When iridium diselenide (space group Pnma, No. 62) is calculated with rVV10, the unit cell dimension a is 21.509 Å, the length of lattice vector b is 3.836 Å and the c-axis length is 6.088 Å. Experiment gives it a = 20.94, b = 3.74, c = 5.93 Å (diffraction, on the paper's own axes).
When half-Heusler zirconium nickel tin (space group F4̄3m, No. 216) is calculated with revPBE+D3, the unit cell dimension a is 6.059 Å. When it is measured, a = 6.121 Å (powder XRD).